{"compound": "orthorhombic molybdenum tetraboride", "space_group": "Immm, No. 71", "system": "(1 1 0) slab, t_film = 10.2 Å", "method": "PBE", "workfunction [eV]": 5.0}
{"compound": "cubic magnesium telluride", "space_group": "F-43m, No. 216", "system": "(1 1 0) slab, t_film = 16.1 Å", "method": "HSE06", "theoretical Eg^dir [eV]": 3.212, "measured": "bulk MgTe (zincblende, F-43m): band gap = 3.4 eV (direct, low temperature)"}
{"compound": "triclinic Ge2BiSbTe5", "space_group": "P1, No. 1", "system": "neutral Bi_{i} center, 36-atom supercell, referenced to the pure elements", "method": "PET-OMat-S (machine-learned potential)", "formation enthalpy [eV]": 0.3}
{"compound": "hexagonal molybdenum phosphide", "system": "(11-20) slab, t_film = 6.5 Å", "method": "LDA", "remark": "doubtful: it includes the strain energy of another functional's geometry", "surface energy σ [J m⁻²]": 2.8}
{"compound": "monoclinic Bi3SbS2TeSe3", "space_group": "Cm, No. 8", "method": "r²SCAN+D3(BJ)", "E_f [eV atom⁻¹]": -0.4}
{"compound": "CaAlSi", "system": "(11-20) film, about 10 Å thick (on the ordered crystal's own axes), with Sr for the outermost Ca", "method": "PBE+D4", "electronic density of states near the Fermi level (within about 0.2 eV) [states/eV per atom]": 0.432}
{"compound": "rhombohedral cesium germanium tribromide", "space_group": "R3m, No. 160", "method": "PBE", "unit-cell edge length a [Å]": 8.044, "c-axis lattice parameter [Å]": 10.37, "D_calc [g cm⁻³]": 3.818, "average nearest-neighbor distance [Å]": 2.859, "closest atom–atom distance [Å]": 2.567, "measured": "a = 7.899, c = 9.998 Å (powder X-ray diffraction)"}
{"compound": "Heusler MnNi2Si", "system": "(1 1 0) slab, t_film = 8.1 Å", "method": "PBE", "average nearest-neighbor distance [Å]": 2.418, "slab thickness between the outermost nuclei [Å]": 6.476, "closest atom–atom distance [Å]": 2.388}
{"compound": "trigonal PtCuAl3", "space_group": "P3m1, No. 156", "system": "(11-20) slab, t_film = 4.2 Å", "method": "PBE", "workfunction [eV]": 4.6}
{"compound": "Sb2STe2", "space_group": "R3m", "method": "SevenNet-0+D3(BJ) (machine-learned potential)", "G_VRH [GPa]": 5.91, "Young's modulus (Voigt–Reuss–Hill average) [GPa]": 16.76, "c11 [GPa]": 54.44, "c12 [GPa]": 32.75, "c13 [GPa]": 28.66, "c33 [GPa]": 34.29}
{"compound": "trigonal RuNi2Si6", "space_group": "P-3m1, No. 164", "system": "(10-10) slab, t_film = 10.0 Å", "method": "PBEsol", "workfunction [eV]": 4.9}
{"compound": "rhombohedral TiVC2", "space_group": "R-3m, No. 166", "system": "neutral v_{V} center, cell size N_atoms = 28", "method": "PBE", "electronic density of states near the Fermi level (within about 0.4 eV) [states/eV per atom]": 0.347}
{"compound": "matlockite-type calcium hydride bromide", "system": "2D sheet, 1 ML", "method": "HSE06@PBE", "conduction band minimum below the vacuum level [eV]": 1.9}
{"compound": "CuCl", "system": "(110) film, about 9 Å thick", "method": "HSE06", "theoretical Eg^dir [eV]": 2.747}
{"compound": "hexagonal WRu3", "space_group": "P6_3/mmc, No. 194", "system": "(0001) slab, t_film = 6.5 Å", "method": "PBEsol", "workfunction [eV]": 5.0}
{"compound": "orthorhombic NbWMo2S8", "space_group": "Pmm2, No. 25", "system": "Br_{S} center (next to 1 Mo and 2 Nb), 1-in-16 replacement", "method": "r²SCAN+rVV10", "electronic density of states near the Fermi level (within about 0.4 eV) [states/eV per atom]": 0.183}
{"compound": "trigonal Cd2MgS3", "space_group": "P3m1, No. 156", "system": "(11-20) slab, t_film = 6.1 Å", "method": "PBEsol", "surface energy σ [J m⁻²]": 0.5}
{"compound": "orthorhombic RuNbO4", "space_group": "Cmmm, No. 65", "method": "PBEsol", "electronic density of states near the Fermi level (within about 0.4 eV) [states/eV per atom]": 0.654}
{"compound": "indium(III) nitride", "system": "neutral N_{i} center, cell size N_atoms = 36", "method": "PBEsol+D3", "remark": "doubtful: the moment doesn't fit the electron count, so bands are partly filled on this k-mesh", "total magnetic moment per cell [μ_B]": 1.518, "highest spin magnetic moment among all atomic sites [μ_B]": 0.571}
{"compound": "trigonal stannic oxide", "space_group": "P3_221, No. 154", "system": "(0001) slab, t_film = 12.8 Å", "method": "r2SCAN", "remark": "doubtful: it includes the strain energy of another functional's geometry", "surface energy σ [J m⁻²]": 0.3}
{"compound": "hexagonal CaGa2GeTe", "space_group": "P6_3mc, No. 186", "system": "neutral O_{i} center, cell size N_atoms = 30", "method": "PBE", "displacement d_max of the most displaced host atom [Å]": 0.455}
{"compound": "trigonal ordered In0.5Al0.5N", "space_group": "P3m1, No. 156", "system": "neutral In_{Al} center, cell size N_atoms = 36", "method": "PBEsol", "average outward relaxation of the first-neighbor shell around the defect [Å]": 0.204, "displacement d_max of the most displaced host atom [Å]": 0.217}
{"compound": "hexagonal WMoSe2S2", "space_group": "P-6m2, No. 187", "system": "neutral Se_{W} center, 24-atom supercell, referenced to the pure elements", "method": "MACE-MPA-0 (machine-learned potential)", "remark": "doubtful: it includes the strain energy of another functional's geometry", "formation enthalpy [eV]": 5.0}
{"compound": "monoclinic zirconium dioxide", "space_group": "P2_1/c, No. 14", "system": "(0 1 0) slab, t_film = 5.2 Å", "method": "HSE06@PBE", "theoretical Eg^dir [eV]": 3.698, "measured": "bulk ZrO2 (monoclinic, P21/c): smallest direct gap = 5.3 eV (electron energy loss spectroscopy)"}